Computed values

Crystal, Space group, System, experiment, Method, Result
MgSn2ZnO4, #25, -, -, HSE06, computed VBM–CBM gap 0.5 eV
Ti2Mo5Co, #47, +2% uniaxial strain along [100], -, HSE06, computed VBM–CBM gap 0.0 eV
magnesium scandium selenide, #82, -, "MgSc2Se4 (Fd-3m): optical gap = 2.3 eV (a weak edge, below a stronger one near 2.8 eV, at 295 K, from a Tauc plot of absorption, on a powder)", PBEsol, computed minimum direct band gap 2.379 eV
CrZnO2, #166, -, -, LDA, magnetic moment 0.6 μ_B/atom